Computed values

In4PAs3 (Pm)
functional: HISS
calculated widest gap near the Fermi level: 1.001 eV
calculated gap between filled and empty levels: 1.001 eV

TlSe-type InGaTe2 (I4/mcm), Si substituting for Ga, 1 in 8
functional: hybrid DFT (HSE06)
remark: doubtful: it includes the strain energy of another functional's geometry
substitution energy: 1.38 eV

La₂Te₅ (Cmcm, #63), point defect v_Te× (site 2 of 5), calculated in a cell of 28 atoms
functional: r2SCAN+D3(BJ)
mean outward shift of the defect site's first shell of neighbours: 0.054 Å
largest shift of a host atom: 0.155 Å

theta-TaN (P-6m2)
functional: r2SCAN+rVV10
density of states within about 0.4 eV of the Fermi level: 0.039 states/eV per atom

FeRh4Si2 (R-3m), (0001) surface, 19.9 Å film
functional: hybrid DFT (HSE06)
calculated band gap: 0.00 eV

antifluorite dilithium oxide
functional: DFT (r2SCAN)
volume: 8.0 Å³ per atom
observed: volume 8.18 Å³/atom (diffraction)

In₂ScYN₄ (P2/m, #10), point defect v_N× (next to 3 In, 2 Sc and 1 Y), 32-atom cell, μi = μi(pure element)
functional: hybrid DFT (HSE06)
remark: doubtful: it includes the strain energy of another functional's geometry
formation energy: 2.89 eV

AuSn4, (010) film, about 12 Å thick
functional: HISS
remark: doubtful
density of states within about 0.2 eV of the Fermi level: 0.405 states/eV per atom

Ir₈Ta (110) (I4/mmm, #139), thickness t = 11.6 Å
functional: DFT (r2SCAN)
work function: 5.24 eV

NbVS5 (P21/m), Ta substituting for V, 1 in 4
functional: PET-OMat-S (machine-learned potential)
remark: doubtful: it includes the strain energy of another functional's geometry
substitution energy: -0.52 eV

ordered CuTa₁.₅Nb₀.₅Sb₃ (Fmm2, #42)
functional: DFT (PBEsol)
volume: 19.2 Å³ per atom

Au2Ag (I41/amd), neutral Ag interstitial, 24-atom cell
functional: DFT (PBEsol)
density of states within about 0.4 eV of the Fermi level: 0.284 states/eV per atom